Computed values

C1 Hf1 N1 Si1 in P4/mmm
functional: MACE-MPA-0 (machine-learned potential)
V/N: 11.0 Å³ per atom

Br1 Cl2 La1 in Pm, -3% [100] uniaxial strain
functional: DFT-PBE
strain energy per atom: 2.496 meV/atom
uniaxial stress (+ tensile, − compressive): -0.929 GPa

delta′-NbN in P63/mmc, +1.6% uniaxial strain along [0001]
functional: DFT-PBEsol
remark: without LO-TO splitting
highest optical phonon frequency at Γ: 644 1/cm

Al1 As2 B1 in P-3m1
functional: PBE+D4
V/N: 17.5 Å³ per atom

CsYCdSe3 in Cmcm, +1.2% shear strain between [010] and [001]
functional: DFT-PBEsol
theoretical E_g (direct): 2.075 eV
experimental value: CsYCdSe3 (Cmcm): optical gap = 2.54 eV (for light along the 11.1 Å axis, at an unstated temperature, by optical absorption, on a single crystal)

Ga3P2N in Cc, -1.6% uniaxial strain along [010]
functional: HSE06@PBE
theoretical E_g (direct): 1.787 eV

AlB2-type TiB2
functional: BLYP
formation enthalpy: -0.96 eV atom⁻¹
experimental value: formation enthalpy = -324.1 kJ/mol (hexagonal)

MnPtP in F-43m
functional: DFT-r2SCAN
remark: without LO-TO splitting
highest optical phonon frequency at Γ: 223 1/cm

Ga2 Pb2 Te5 in P-3m1, ε_biax = -3% in the (11-20) plane
functional: MS2
density of electronic states g(E) within roughly 0.2 eV on either side of the Fermi level: 0.377 states/eV per atom

beta-quartz GeO2 in P6222
functional: PET-MAD-S 1.6 (machine-learned potential)
V/N: 16.4 Å³ per atom
experimental value: GeO2 (P42/mnm): volume = 9.21 Å³/atom (diffraction)

Au2PbPBi in Amm2
functional: DFT (LDA)
theoretical energy gap: 0.00 eV

MoRu2IrO8 in Cmm2
functional: revTPSS
remark: doubtful: it includes the strain energy of another functional's geometry
formation enthalpy: -1.09 eV atom⁻¹

MgO in Fm-3m, +3% uniaxial strain along [111], other dimensions held
functional: DFT-PBEsol
static dielectric constant κ: 11.0
experimental value: unstrained MgO (Fm-3m): static permittivity = 9.83

Ag2 Br2 Cl1 I1 In2 in P4mm
functional: DFT-r2SCAN
m_h* (harmonic average over directions): 0.781 m₀

Al3 As2 P1 in Imm2
functional: GFN1-xTB (tight binding)
G_H: 31.76 GPa
Young's modulus (Voigt–Reuss–Hill average): 82.51 GPa
Hill-averaged Poisson ratio: 0.299
Vickers hardness predicted by an empirical model: 4.796 GPa
speed of sound (longitudinal, polycrystalline): 5.734 km s⁻¹
isotropic aggregate V_S: 3.070 km s⁻¹

Al3 In1 P4 in P-43m, ε_biax = +0.5% in the (001) plane
functional: GFN1-xTB (tight binding)
remark: without LO-TO splitting
highest optical phonon frequency at Γ: 358 1/cm

Sn2SiGeO8 in Cmmm, at 8 GPa
functional: DFT-r2SCAN
m_h* (harmonic average over directions): 1.364 m₀

Co2 Fe1 Mg1 in Fm-3m
functional: DFT-PBE
K_0: 139 GPa

ZrSe2 in P-3m1, +2% uniaxial strain along [1-100], other dimensions held
functional: MACE-MPA-0+D3(BJ) (machine-learned potential)
remark: without LO-TO splitting
highest optical phonon frequency at Γ: 223 1/cm

Ge1 Se1, ultrathin sheet, uniaxial strain of +1.5% parallel to the shortest primitive vector
functional: revTPSS
m_h* (harmonic average over directions): 0.117 m₀

PtAl in R-3m
functional: DFT-PBEsol
density of electronic states g(E) within roughly 0.2 eV on either side of the Fermi level: 0.272 states/eV per atom
average Fermi velocity: 9.646 10⁵ m/s
G_H: 61.85 GPa
Young's modulus (Voigt–Reuss–Hill average): 167.5 GPa
E − E(P213): 261.7 meV/atom
Hill-averaged Poisson ratio: 0.354

Fe2 Ta1 in Fd-3m
functional: DFT-PBEsol
highest spin moment of any atom: 1.255 μ_B
Hill-averaged Poisson ratio: 0.267
speed of sound (longitudinal, polycrystalline): 5.178 km s⁻¹
isotropic aggregate V_S: 2.921 km s⁻¹
Debye temperature from elastic wave velocities: 416.6 K

Mo2Co3Ni3 in Pmmm
functional: PET-OMat-S (machine-learned potential)
remark: without LO-TO splitting
highest optical phonon frequency at Γ: 240 1/cm

Ge3 V1 in Pm-3n, +2.4% [111] uniaxial strain
functional: SCAN
remark: doubtful
V/N: 16.2 Å³ per atom